Computed values

## Bi₂Se₃, nanosheet
TPSS results
electron affinity (EA): 5.00 eV

## As₄In₆NP in Pmm2, (1,1) superlattice
PBEsol results
volume: 25.2 Å³/atom

## BN, nanosheet, two monolayers stacked with a 180° twist, nitrogen above boron
r²SCAN+rVV10 results
electron affinity (EA): 1.01 eV

## Fe2CoNiB4 in Pmc21, 2 + 2 superlattice
PBEsol results
average distance between Ni and its 7 nearest neighbours: 2.123 Å

## NaNbO₃ in Amm2
r2SCAN results
effective mass of electrons: 0.52 m0

## C₂Hf₃N₂Zr₃ in Pm, (2,2) superlattice
r2SCAN results
D(E) averaged from about 0.4 eV below to about 0.4 eV above EF: 0.463 states/eV per atom

## CoPd in P6̄m2, (1,1) superlattice
MEAM (force field) results
volume: 13.2 Å³/atom

## Bi₂MnTe₄, nanosheet, untwisted bilayer, Te over a subsurface Te site of the other layer
r²SCAN+rVV10 results
largest single-site spin moment (m_max): 4.334 Bohr magnetons

## BaSrPt2As2 in P-3m1, 1 + 1 superlattice
PBEsol results
remark: doubtful: it includes the strain energy of another functional's geometry
formation energy per atom: -0.99 eV atom⁻¹

## Mg₄SSeTe₂ in P4mm
HSE06 results
theoretical electronic band gap: 1.70 eV

## A-type O₃Sc₂
r2SCAN results
theoretical electronic band gap: 3.90 eV
experiment: O3Sc2 (bixbyite, Ia-3): band gap 6.3 eV

## Mg2TeSe in P4/nmm, 2 + 2 superlattice
PBE results
remark: doubtful
mean high-frequency relative permittivity: 7.771
zero-frequency electronic refractive index (directional average): 2.788

## FeMnPb₄Se₄Te₂ in P3m1, (1,1) superlattice
PBEsol results
formation energy per atom: -0.26 eV atom⁻¹

## C₂TiV in R3̄m
AM05 results
remark: doubtful: it includes the strain energy of another functional's geometry
formation energy per atom: -0.70 eV atom⁻¹

## CoTe₂ in P3̄m1
PBEsol results
D(E) averaged from about 0.4 eV below to about 0.4 eV above EF: 0.538 states/eV per atom

## S₂Ta, nanosheet, bilayer, 180° twist, S on top of S
LDA results
work function: 5.17 eV

## Hf₂O₈SiSn in I4̄m2
MACE-MPA-0 (machine-learned potential) results
volume: 12.3 Å³/atom

## face-centered cubic Li
LDA results
D(E) averaged from about 0.4 eV below to about 0.4 eV above EF: 0.466 states/eV per atom

## GeNiPdSi in Pm, (1,1) superlattice
MACE-MPA-0 (machine-learned potential) results
volume: 14.3 Å³/atom

## BrCGa, nanosheet, parallel bilayer, Br-on-C stacking
PBE+D3(BJ) results
remark: doubtful
D(E) averaged from about 0.2 eV below to about 0.2 eV above EF: 0.135 states/eV per atom

## Al₄CoCu₂Ni in P4/mmm, (2,2) superlattice
PBEsol results
D(E) averaged from about 0.4 eV below to about 0.4 eV above EF: 0.320 states/eV per atom
degree of spin polarisation around EF: -2.04 %
largest single-site spin moment (m_max): 0.509 Bohr magnetons

## CuAu-ordered AsGa₂P in P4̄m2
GW (G0W0@PBE) results
theoretical electronic band gap: 1.69 eV
experiment: AsGa2P (alloy, F-43m): band gap 2.0 eV (300 K)

## Ge₃S₄Sn in Pm
B3PW91 results
remark: doubtful
theoretical electronic band gap: 0.96 eV
experiment: Ge0.75Sn0.25S (Pnma): band gap 1.4 eV (nanostructure, diffuse reflectance)

## AlBSb2 in P-4m2
PBE results
volume: 24.0 Å³/atom

## InBNAs in R3m
PBE+D3(BJ) results
remark: doubtful: it includes the strain energy of another functional's geometry
formation energy per atom: -0.10 eV atom⁻¹

## HfSSe, nanosheet
PBE+D3(BJ) results
unit-cell parameter a: 3.669 Å
mean nearest-neighbour distance: 2.584 Å
thickness t measured between outermost atomic centres: 3.032 Å

## BeCSSi, nanosheet, parallel bilayer, S-on-Be stacking
PBE+D3(BJ) results
unit-cell parameter a: 3.216 Å
mean nearest-neighbour distance: 1.890 Å
thickness t measured between outermost atomic centres: 8.886 Å
interlayer separation d (center to center): 5.739 Å

## HgSe₂Zn in P6₃mc
PBE results
unit-cell parameter a: 4.228 Å
c-axis lattice parameter: 13.99 Å
D_calc: 6.497 g/cm3
mean nearest-neighbour distance: 2.549 Å
average distance between Hg and its 4 nearest neighbours: 2.676 Å

## NbSb₄Ta in P2/c, (2,2) superlattice
PET-OMAD-S (machine-learned potential) results
volume: 22.2 Å³/atom

## As₂Ga₃InPSb in Pm, (1,1) superlattice
PBEsol results
D_calc: 5.251 g/cm3
mean nearest-neighbour distance: 2.460 Å
unit-cell parameter a: 6.788 Å
length of lattice vector b: 4.106 Å
c-axis lattice parameter: 7.110 Å
conventional unit-cell parameter β: 90.22 degrees

## HfZrCl8 in P-1, 2 + 2 superlattice
GLLB-SC results
remark: doubtful
direction-averaged hole mass mh (harmonic mean): 1.940 m0

## CuAu-ordered AlGaN₂, (1,1) superlattice
PBEsol0 results
theoretical electronic band gap: 4.79 eV